Computed values

Formula; Space group; Theory; Remark; Result; observed
CsCl-type LaAg; Pm3̄m, #221; PET-MAD (a learned potential that was trained on r2SCAN), at its own relaxed structure and not DFT's; -; formation energy -0.26 eV per atom; -
hexagonal LaBr₃; -; MS2; -; "lattice constant a 8.026 Å; lattice constant c 4.504 Å"; a = 7.971, c = 4.522 Å
BaZnP₂O₇; P1̄, #2; B3LYP; -; static dielectric constant 9.1; -
1T-CrTe₂; -; DFT (LDA); -; "longitudinal speed of sound 3.39 km/s; transverse speed of sound 1.87 km/s; Debye temperature 214 K"; -
scacchite (MnCl₂); R3̄m, #166; BEEF-vdW; in its own antiferromagnetic order; magnetic moment 0.00 μB per atom; -
Tl₂Hg₃Te₄; C2/c, #15; BLYP; it relaxed far from the starting structure; theoretical least direct gap 1.41 eV; optical gap = 0.9 eV (at an unstated temperature)
Pt₅Se₄; P2₁/c, #14; SCAN; -; "lattice constant a 6.534 Å; lattice constant b 4.639 Å; lattice constant c 11.116 Å; cell angle β 101.32 degrees"; a = 6.584, b = 4.602, c = 11.1 Å (single crystal, X-ray diffraction, on the paper's own axes)
B20 CoSi; -; optB86b-vdW; -; magnetic moment 0.00 μB per atom; -
Li₂GeO₃; Cmc2₁, #36; rev-vdW-DF2; -; formation energy -2.09 eV per atom; -
Sr₂Si₅N₈; Pmn2₁, #31; r2SCANh; -; "lattice constant a 5.696 Å; lattice constant b 6.822 Å; lattice constant c 9.311 Å"; -
W; -; RPBE; -; "isotropic shear modulus 147 GPa; isotropic Young's modulus 379 GPa; isotropic Poisson's ratio 0.286; elastic constant C11 506 GPa; elastic constant C12 190 GPa; elastic constant C13 190 GPa"; shear modulus = 161 GPa (polycrystal, 293 K), Young's modulus = 400 GPa (bcc), Poisson's ratio = 0.278 (treated as isotropic solid), C11 = 502 GPa (single crystal, 298 K), C12 = 204.5 GPa (single crystal, 300 K, adiabatic)
ZnBr₂; I4₁/acd, #142; DFT-r2SCAN; -; volume 31.2 Å³ per atom; volume = 29.42 Å³/atom (diffraction)